Simulation summary

compound & symmetry & case & observed & method & computed band gap [eV] \\
\hline
alpha-rubidium tetrafluoroaluminate(100) surface & P4/mbm, no. 127 & 10.4-Å-thick slab & - & LDA & 5.64 \\
BiOI & Pnma & - & BiOI (P4/nmm): band gap = 1.89 eV & LDA & 1.71 \\
Pb5SnO6 & Pm & sheet, 1 layer & - & rVV10 & 2.23 \\
NaCl-type strontium telluride(110) surface & - & 4.7-Å-thick slab & bulk SrTe (Fm-3m): smallest direct gap = 3.6 eV (optical spectroscopy) & HSEsol & 3.01 \\
ordered In0.5Al0.5N(11-20) surface & R3m, no. 160 & 8.3-Å-thick slab & In0.5Al0.5N (alloy, wurtzite, P63mc): optical gap = 2.56 eV (film, sputtered on sapphire, degenerate n-type 10^20-10^21 cm-3, Burstein-Moss shifted) & HSE06@PBE & 1.90 \\
RbBaI3 & Pnma & - & - & PBEsol & 3.55 \\
anticotunnite sodium sulfide(010) surface & - & 4.3-Å-thick slab & - & HSE06 & 2.39 \\
WSSe & Cm, no. 8 & - & WSSe (P3m1): optical gap = 1.89 eV (film, 1 layer, 4 K, reflectance contrast and photoluminescence) & r2SCAN+rVV10 & 0.90 \\